Simulation summary

B1 PbTe(110) (t_film = 9.1 Å) was studied in PBEsol, where its EA equals 3.93 eV. Experiment gives PbTe (Fm-3m) an electron affinity of 4.6 eV.
Within HSE06, HfMoO4(110) (I41/amd, #141) (t_film = 7.0 Å) is found to have an EA of 2.15 eV.
Within r2SCAN, the (010) surface of InGa4As4Sb (Cm) (8.2 Å film) is found to have an EA of 3.84 eV.
Within HSE06, laurionite-type HPbOI(010) (t_film = 10.4 Å) is found to have an EA of 2.23 eV.
AgTlI2(100) (I4/mcm, #140) (t_film = 12.3 Å) was studied in LDA, where its EA equals 4.80 eV.
The (010) surface of Be2HgZnSe4 (Cm) (7.7 Å film) was studied in r2SCAN, where its EA equals 3.78 eV.
Within PBEsol, GeS2(010) (Fdd2, #43) (t_film = 20.7 Å) is found to have an EA of 4.50 eV.
Within N12-SX, ordered Cd0.5Zn0.5S(110) (Pmn21, #31) (t_film = 10.2 Å) is found to have an EA of 3.50 eV.
Within HSE06+D3, a sheet of ZrSe2 (R-3m) (4 layers) is found to have an EA of 5.14 eV. Experimentally, ZrSe2 (P-3m1) has an electron affinity of 5.02 eV ((001) face, photoemission threshold minus known band gap).
Within HSE06, a (100) thin film of TiGeO4 (thickness t ≈ 9 Å (ordered-cell indices), Hf substitution at the outermost Ti sites) is found to have an EA of 3.26 eV.
The (010) surface of Ag2SiTe3 (Cc) (19.9 Å film) was studied in HSE06, where its EA equals 4.11 eV.
Within PBEsol, a (110) thin film of CsH2N (ca. 10 Å thick, in the ordered crystal's own setting) is found to have an EA of 1.05 eV.